PBEsol gives PdRuCo8 (space group P2/m) a cell volume per atom of 11 Å³ per atom. LDA predicts that NbBi (space group I41md) (+1.6% biaxial strain in the (001) plane) has a cell volume per atom of 23 Å³ per atom. PBEsol gives tetragonal Ca1 O6 Ru2 Sr1 (space group I-42m, #121) a cell volume per atom of 12 Å³ per atom. r2SCAN predicts that NaBaTiBiO6 (space group F-43m) has a cell volume per atom of 13 Å³ per atom. PBEsol gives trigonal Ag1 Pt1 Ru2 (space group P3m1, #156) (pressure: 4 GPa) a cell volume per atom of 14 Å³ per atom. PET-OMat-S (machine-learned potential) gives monoclinic Mg1 O3 Sn1 Zn1 (space group Cm, #8) (pressure: 8 GPa) a cell volume per atom of 13 Å³ per atom. PET-MAD-S 1.6 (machine-learned potential) gives rhombohedral ordered Ge0.2Si0.8 (space group R3m, #160) (+0.75% (0001) biaxial strain) a cell volume per atom of 21 Å³ per atom. PET-MAD-S 1.6 (machine-learned potential) gives cubic Ga1 Mg2 Tl1 (space group F-43m, #216) a cell volume per atom of 23 Å³ per atom. PBE predicts that B2 YMg has a cell volume per atom of 28 Å³ per atom. In experiments on it, the volume is 27.20 Å³/atom (diffraction). LDA predicts that hexagonal As1 K2 Na1 (space group P6_3/mmc, #194) has a cell volume per atom of 30 Å³ per atom. PBE+D3(BJ) predicts that trigonal Sb6 Se5 Te1 (space group P3m1, #156) has a cell volume per atom of 27 Å³ per atom. MACE-MPA-0 (machine-learned potential) gives orthorhombic Si2 Sr1 Zr1 (space group Amm2, #38) a cell volume per atom of 23 Å³ per atom. r2SCAN predicts that Mo4AlC3 (space group P63/mmc) (+3% uniaxial strain along [11-20]) has a cell volume per atom of 12 Å³ per atom. PET-OMAD-S (machine-learned potential) predicts that rock-salt MoC (pressure: 3 GPa) has a cell volume per atom of 10 Å³ per atom. PET-MAD-S 1.6 (machine-learned potential) gives trigonal ordered Sc0.25Al0.75N (space group P3m1, #156) a cell volume per atom of 11 Å³ per atom. PET-MAD-S 1.6+D3(BJ) (machine-learned potential) predicts that tetragonal Ca2 Cd1 F8 Sn1 (space group P4mm, #99) has a cell volume per atom of 14 Å³ per atom. MACE-MPA-0 (machine-learned potential) gives Sc5AlN6 (space group P2/m) a cell volume per atom of 11 Å³ per atom. PET-OMat-S (machine-learned potential) predicts that trigonal ordered Ga0.75Al0.25N (space group P3m1, #156) has a cell volume per atom of 11 Å³ per atom. PET-MAD-S 1.6 (machine-learned potential) gives orthorhombic Ag3Sn (+1.6% uniaxial deformation along [001]) a cell volume per atom of 19 Å³ per atom. When unstrained Ag3Sn (Pmmn) is measured, the volume is 18.49 Å³/atom (diffraction). PET-OMat-S+D3(BJ) (machine-learned potential) gives orthorhombic ordered Sn0.25Ge0.75O2 (space group Immm, #71) a cell volume per atom of 10 Å³ per atom. PBE predicts that 2H-SiC has a cell volume per atom of 10 Å³ per atom. Measurements on it find a volume of 10.34 Å³/atom (diffraction). r2SCAN predicts that Li7Pb2 (space group Cmmm) (-0.75% uniaxial strain along [100]) has a cell volume per atom of 18 Å³ per atom. Experimentally, unstrained Li7Pb2 (P-3m1) has a volume of 18.66 Å³/atom (diffraction). PBEsol gives orthorhombic ordered Si0.25Ge0.75O2 (space group Immm, #71) (pressure: 6 GPa) a cell volume per atom of 9 Å³ per atom. PBE predicts that cubic Fe4 Sr1 Zr1 (space group F-43m, #216) (NSP calculation) has a cell volume per atom of 15 Å³ per atom.